crystal & space group & case & theory & remark & result & measured \\
\hline
B$_6$NP$_5$ & Pmm2 & (001) biaxial strain, ε = -3% & PET-MAD-S 1.6 (machine-learned potential) & - & volume 10.2 Å³ per atom & - \\
Ra$_2$SrAl$_2$As$_4$ (radium strontium aluminum arsenide) & C2/m & - & DFT (PBEsol) & - & energy of formation -0.89 eV per atom & - \\
Cs$_4$HgP$_2$ (cesium mercury phosphide) & R-3m & - & DFT (PBEsol) & - & elastic constant C33 32.69 GPa; elastic constant C44 4.62 GPa; Poisson's ratio (Hill average) 0.305; longitudinal speed of sound in a polycrystal 2.291 km/s; transverse speed of sound in a polycrystal 1.214 km/s; elastic Debye temperature 115.1 K & - \\
rock-salt YSb & Fm-3m & - & WC & - & Poisson's ratio (Hill average) 0.259; longitudinal speed of sound in a polycrystal 4.383 km/s; transverse speed of sound in a polycrystal 2.501 km/s; elastic Debye temperature 270.4 K & - \\
Pb$_3$Cd$_2$Sn$_3$S$_8$ (lead cadmium tin sulfide) & Cm & - & HSE06 hybrid DFT & - & computed smallest direct gap 0.585 eV & - \\
intermetallic Ta$_4$VW$_5$ & P4/mmm & - & DFT (PBEsol) & - & lowest optical phonon at the zone centre (negative if imaginary) 38.58 cm⁻¹ & - \\
intermetallic GaMnIr$_2$ & P4/mmm & uud state & OFR2 & - & net moment 0.34 μB per atom & - \\
Co$_2$Au$_5$Si (cobalt gold silicide) & Pbam & - & DFT (PBEsol) & - & volume 15.3 Å³ per atom & - \\
La2ErAg & I4/mmm & - & DFT (PBEsol) & - & computed band gap 0.00 eV & - \\
cubic Mn$_3$Ga & Fm-3m & (111) biaxial strain, ε = +3% & PBEsol+DMFT & - & computed band gap 0.00 eV & unstrained Mn3Ga (tetragonal DO22, I4/mmm): band gap = 0 eV (a metal, no gap) \\
LiCu$_4$S$_4$ (lithium copper sulfide) & P-3m1 & - & PET-OMat-S (machine-learned potential) & - & elastic constant C44 6.64 GPa; Poisson's ratio (Hill average) 0.361; longitudinal speed of sound in a polycrystal 4.061 km/s; transverse speed of sound in a polycrystal 1.895 km/s; elastic Debye temperature 251.3 K & - \\
BaMoSe$_3$ (barium molybdenum selenide) & P6$_3$/mmc & at 2 GPa & DFT (PBEsol) & - & density of states within about 0.2 eV of the Fermi level 0.439 states/eV per atom; spin polarisation near the Fermi level 57.39 %; largest spin moment on one atom 1.059 μB & - \\
FeTeCl$_7$ & P1 & at 2 GPa & DFT-LDA & doubtful & hole mass (harmonic mean over directions) 3.983 m_e & - \\
Ti$_2$ZrSe$_2$Te$_4$ & P3m1 & (0001) biaxial strain, ε = -0.8% & MS-B86bl & - & density of states within about 0.2 eV of the Fermi level 0.526 states/eV per atom & - \\
BaCoC$_2$O$_6$ & R-3m & antiferromagnetic order between adjacent (10-10) planes & PBEsol+SOC & doubtful: it includes the strain energy of another functional's geometry & energy relative to the ferromagnetic start -39.15 meV per Co atom & - \\
tantalum arsenide & I4$_1$md & - & LDA (VWN) & - & computed band gap 0.00 eV & - \\
tantalum pentoxide & Pmmn & under uniaxial strain of +1% in the [100] direction & PET-OMat-S+D3(BJ) (machine-learned potential) & - & volume 14.1 Å³ per atom & unstrained Ta2O5 (Pmmm): volume = 12.73 Å³/atom (diffraction) \\
Pb$_6$STe$_5$ & C2/m & - & DFT-LDA & - & computed smallest direct gap 0.631 eV & - \\
BaSrNiSbO$_6$ & F-43m & - & r2SCAN meta-GGA & - & lattice constant a 7.930 Å; density 6.678 g/cm³; mean distance to the nearest neighbour 2.137 Å & - \\
ZrSnS$_2$Te$_2$ & P-3m1 & - & rev-vdW-DF2 & - & computed band gap 0.00 eV & - \\
digallium pentatelluride & I4/m & - & DFT (PBEsol) & - & hole mass (harmonic mean over directions) 0.297 m_e & - \\
intermetallic NbNi$_2$ & P6$_3$/mmc & (0001) biaxial strain, ε = -1% & CHGNet 0.3.0 (machine-learned potential) & - & energy relative to the unstrained cell 1.392 meV/atom; mean in-plane stress, positive in tension -1.576 GPa & - \\
RhMnNi$_2$Se$_8$ (rhodium manganese nickel selenide) & C2/m & - & HSE06 hybrid DFT & not the ground state & density of states within about 0.4 eV of the Fermi level 0.251 states/eV per atom; spin polarisation near the Fermi level 38.80 %; largest spin moment on one atom 3.673 μB & - \\
Cu$_6$GaSb (copper gallium antimonide) & Pmm2 & - & DFT (PBEsol) & without LO-TO splitting & top optical phonon 232 cm⁻¹ & - \\